Formula	Space group	Case	Method	Remark	Result	expt.
orthorhombic InS	Pnnm	-	HSE	-	calculated smallest direct gap 2.343 eV; hole mass (harmonic mean over directions) 0.345 m_e	smallest direct gap 2.58 eV (orthorhombic, single crystal, 10 K, optical absorption)
orthorhombic indium monoantimonide	Pmna	-	HSE	-	volume 28 Å³ per atom	InSb (F-43m): volume 34.12 Å³/atom (diffraction)
tetragonal NbW2CrN2	P4mm	-	r²SCAN	-	energy of formation -0.5 eV per atom	-
tetragonal Pb4CdS4Te	I4/m	+0.5% axial strain in the [100] direction	GGA-PBEsol	doubtful	hole mass (harmonic mean over directions) 0.409 m_e	-
tetragonal Ir2RhCo4Ni	P4/mmm	-	HLE17	-	net moment 1.4 μB per atom	-
cubic cadmium(II) selenide	Fm-3m	-1.5% axial strain in the [001] direction	OFR2	-	volume 22 Å³ per atom	unstrained CdSe (P63mc): volume 28.05 Å³/atom (diffraction)
monoclinic FeNO4	C2	-	PBEsol+DMFT	-	largest lasting moment of a d shell in the paramagnet 4.704 μB; largest instantaneous moment of a d shell 4.732 μB	-
rhombohedral InGe3O6H3	R3m	-	GGA-PBEsol	-	volume 14 Å³ per atom	-
hexagonal titanium(IV) oxide	P6222	P6222 before optimization	r²SCAN	-	density 2.234 g/cm³; mean distance to the nearest neighbour 1.812 Å; lattice constant a 5.720 Å; lattice constant c 6.286 Å; shortest distance from Ti to another atom 1.812 Å	TiO2 (tetragonal): density 4.25 g/cm³ (theoretical (fully dense))
monoclinic Mn3FePb2F12	C2	-	r²SCAN	-	mean distance from the Pb site to its 6 nearest neighbours 2.481 Å	-
orthorhombic AISe	Pmn21	-	PET-OMat-S (machine-learned potential)	-	volume 29 Å³ per atom	AgInSe2 (I-42d): volume 27.27 Å³/atom (diffraction)
orthorhombic Fe3Co3Ni2	Immm	-	r²SCAN	-	longitudinal speed of sound in a polycrystal 6.144 km/s; transverse speed of sound in a polycrystal 3.261 km/s; elastic Debye temperature 484.9 K	-
rutile vanadium(IV) oxide	-	uniaxial [110] strain of +1.5%, laterally clamped	GGA-PBEsol	-	calculated band gap 0.0 eV	unstrained VO2 (monoclinic M1, P21/c): band gap 0.7 eV (approximate, insulating phase below 68 C)
rhombohedral Y6WO12	R-3	+2% axial strain in the [0001] direction	GGA-PBEsol	doubtful	hole mass (harmonic mean over directions) 2.140 m_e	-
trigonal Li2Nb2Se3S	P3m1	-	GGA-PBEsol	-	lattice constant a 3.436 Å; lattice constant c 13.39 Å; density 5.682 g/cm³; mean distance to the nearest neighbour 2.567 Å	-
orthorhombic Mo2AsN	Pmm2	-	r²SCAN	-	energy of formation -0.1 eV per atom	-